Computed values

fluorite-type cobalt disilicide; AM05; atomic volume: 12.4 A^3/atom; vs observed: volume = 12.87 Å³/atom (diffraction)
Mn6PtNi5 in P2/m, -3.6% isotropic strain within the (010) plane; DFT-PBE; atomic volume: 12.9 A^3/atom